Simulation summary

When Al₂SbAs (space group R3m, rhombohedral) is calculated with PBEsol, the average electron effective mass is 0.10 m₀. When Sc₃Ga₂N₅ (space group I4/mmm, tetragonal) is calculated with LAK (remark: doubtful: it includes the strain energy of another functional's geometry), the ΔEf is -1.3 eV per atom. When zirconium nitride (space group P6₃/mmc, hexagonal) (using the TaN cell parameters) is calculated with r²SCAN+rVV10, the DOS within ~0.2 eV of EF is 0.435 states/eV per atom and the ⟨vF⟩ is 5.623 10⁵ m/s. When Li₃InF₆ (space group Fm3̄m, cubic) is calculated with PBEsol (remark: doubtful), the direction-averaged hole mass mh (harmonic mean) is 2.729 m₀. When InGa₃C₃ (space group P6̄m2, hexagonal) is calculated with PET-MAD-S 1.6 (machine-learned potential), the average volume per atom is 14 Å3/atom. We ran PBEsol on Sn₃GeO₈ (space group Pmmm, orthorhombic) and found that its average volume per atom is 12 Å3/atom. When WReSSe₃ (space group P3m1, trigonal) is calculated with PBEsol (remark: doubtful: it includes the strain energy of another functional's geometry), the ΔEf is -0.4 eV per atom. We ran PBE on WN (space group P63/mmc) and found that its average volume per atom is 10 Å3/atom. As measured, WN (P-6m2) has a volume of 10.23 Å³/atom (diffraction).